Calculated properties

Al1 Ga1 In2 P4 (space group P4̄m2) by r2SCAN -> calculated energy gap 1.75 eV [measured: Al0.25Ga0.25In0.5P (alloy, F-43m): band gap 2.25 eV (disordered alloy, at direct-indirect crossover composition)]
InGaN2 (space group P-4m2) by PBE -> calculated energy gap 0.19 eV [measured: In0.5Ga0.5N (alloy, wurtzite, P63mc): band gap 1.75 eV (film, 295 K, optical absorption)]
Mg1 S2 Sn1 (space group P4/nmm) by GLLB-SC -> calculated energy gap 1.45 eV
W3ReS6Se2 (space group P3m1) by PBE+D3(BJ) -> calculated energy gap 0.00 eV
boron nitride (space group F4̄3m), -0.8% biaxial strain parallel to (001) by GW (G₀W₀@PBE) -> calculated energy gap 5.97 eV [measured: unstrained BN (cubic, F-43m): band gap 6.0 eV (uncertainty 0.5 eV, X-ray emission spectra)]
Ga1 Na1 Se1 Te1 (space group R3m), at the lattice parameters of InGaSeTe by LDA -> calculated energy gap 0.00 eV
I1 K1 S3 (space group R3m) by PBE+D4 -> calculated energy gap 0.00 eV
O6 Si1 Sn1 Zn2 (space group R3) by r²SCAN+D3(BJ) -> calculated energy gap 3.19 eV